First-principles data

Experiment gives unstrained CsPbBr3 (Pnma) a volume of 39.66 Å³/atom (293 K, diffraction). When orthorhombic cesium lead bromide in Pnma (uniaxial strain ∥ [010]: -1.6%) is calculated with DFT (r2SCAN), the V/N is 38.3 A^3/atom. In experiments on unstrained Sr2SnO4 (Cmce), the optical gap is 4.6 eV (roughly, at an unstated temperature, by optical absorption). When Sr2SnO4 in P21/c (+0.8% uniaxial strain along [010]) is calculated with PBE0, the calculated band-gap energy is 4.80 eV. When La3B2C2O2 in C2/m is calculated with DFT (r2SCAN), the density of states within about 0.2 eV of the Fermi energy is 0.192 states/eV per atom. We ran DFT (LDA) on AgTiSnS4 in Imma (+2% uniaxial strain along [001]) and found that its density of states within about 0.4 eV of the Fermi energy is 0.337 states/eV per atom. We ran DFT (r2SCAN) on Al<sub>7</sub>CoTa<sub>2</sub>Ti<sub>2</sub> in Imm2 and found that its density of states within about 0.4 eV of the Fermi energy is 0.496 states/eV per atom, its near-E<sub>F</sub> spin polarization is -9.93 % and its largest single-site spin moment (m<sub>max</sub>) is 1.464 μB. When SnTaZrS<sub>6</sub> in Cm ((001)-plane biaxial strain: -0.5%) is calculated with rev-vdW-DF2, the calculated band-gap energy is 0.00 eV. When IrNi6Ag in P4/mmm is calculated with DFT-PBEsol, the net magnetic moment μ is 0.33 μB/atom. Experiment gives C6H10Cl4N4Pt (P-1) at ambient pressure a volume of 12.77 Å³/atom (293 K, diffraction). We ran r²SCAN+D3(BJ) on C<sub>6</sub>H<sub>10</sub>Cl<sub>4</sub>N<sub>4</sub>Pt in P-1 (P = 1 GPa) and found that its V/N is 11.6 A^3/atom. When ZnAu<sub>6</sub>La<sub>2</sub> in P-3m1 is calculated with HISS, the density of states within about 0.2 eV of the Fermi energy is 0.351 states/eV per atom. We ran DFT-PBEsol on Co<sub>12</sub>NbTaTi<sub>2</sub> in P4/mmm and found that its formation enthalpy is -0.27 eV/atom. When Ba3SrNb2O9 in P63/mmc (+3% biaxial strain in the (0001) plane) is calculated with PBE0@PBE, the calculated minimum direct energy gap is 5.809 eV. When unstrained Pt3Co (Pm-3m) is measured, the volume is 14.06 Å³/atom (diffraction). When L12 Pt<sub>3</sub>Co (uniaxial strain ∥ [110]: +1.5%) is calculated with BEEF-vdW, the V/N is 15.0 A^3/atom. We ran CHGNet 0.3.0+D3(BJ) (machine-learned potential) on Cd<sub>2</sub>SeTe in P-4m2 (uniaxial strain ∥ [100]: +1%) and found that its E<sub>strained</sub> − E<sub>unstrained</sub> is 0.115 meV atom⁻¹ and its uniaxial stress (tension positive) is 0.083 GPa. We ran DFT-PBEsol on CaPO3 in R-3 and found that its calculated minimum direct energy gap is 2.486 eV. When AgCuBi in I4/mmm is calculated with TPSS, the density of states within about 0.2 eV of the Fermi energy is 0.435 states/eV per atom. We ran DFT-PBEsol on HgMnTe<sub>2</sub> in R-3m (up-up-down-down magnetic structure) and found that its net magnetic moment μ is 0.00 μB/atom. When Al<sub>3</sub>As<sub>2</sub>Sb in Immm is calculated with DFT-PBEsol, the V/N is 19.8 A^3/atom. When HHgOF in Pmn21 (on the lattice of HCdOF) is calculated with GW (G0W0 from r²SCAN), the calculated band-gap energy is 1.77 eV. When CaSrAs<sub>4</sub> in C2/m is calculated with hybrid DFT (HSE06), the V/N is 24.8 A^3/atom. When Ag<sub>2</sub>CaS<sub>2</sub> in P-3m1 (P = 10 GPa) is calculated with GW (G0W0 from HSE06), the absorption edge at α = 10 μm⁻¹ is 3.934 eV, the reflectance at 589 nm is 20.62 %, the index of refraction n for 589 nm light is 2.664, the extinction coefficient k at 589 nm is 0.001, the index of refraction n for 193 nm light is 2.658 and the extinction coefficient k at 193 nm is 1.666. When Kr (krypton) in Im-3m (P = 2 GPa) is calculated with PET-OMat-S+D3(BJ) (machine-learned potential), the V/N is 38.1 A^3/atom. When HgTl4P4Te in R3m is calculated with DFT (r2SCAN), the V/N is 29.1 A^3/atom. We ran PET-OMAD-S (machine-learned potential) on Cd<sub>2</sub>BaP<sub>2</sub> in P-3m1 (+3% biaxial strain in (11-20), no Poisson relaxation) and found that its E<sub>strained</sub> − E<sub>unstrained</sub> is 16.76 meV atom⁻¹ and its half-trace of the in-plane stress tensor (compression negative) is 3.377 GPa. When AlCoIrMn in P4/nmm (+2.4% axial strain along [001] at fixed cross-section) is calculated with rVV10, the net magnetic moment μ is 1.06 μB/atom.